formula, space group, measured, functional, mean atomic volume [Å3/atom]
wurtzite InN, P63mc, volume = 15.39 Å³/atom (diffraction), GGA-PBEsol, 16
orthorhombic Hf2ScN3, Immm, -, PET-OMAD-S (machine-learned potential), 11
rhombohedral K3NbSe4, R3c, -, r2SCAN meta-GGA, 33
hexagonal TiO2, P63/mmc, TiO2 (P42/mnm): volume = 10.39 Å³/atom (diffraction), GGA-PBEsol, 24
monoclinic Si4GeCSn2, Cm, -, PET-OMAD-S (machine-learned potential), 21
alpha-Ge3N4, -, -, PET-OMat-S (machine-learned potential), 13
tetragonal AgF, I4/mmm, AgF (Fm-3m): volume = 14.89 Å³/atom (diffraction), PET-MAD-S 1.6 (machine-learned potential), 15
InBAl2N4, Pm, -, PET-OMAD-S (machine-learned potential), 10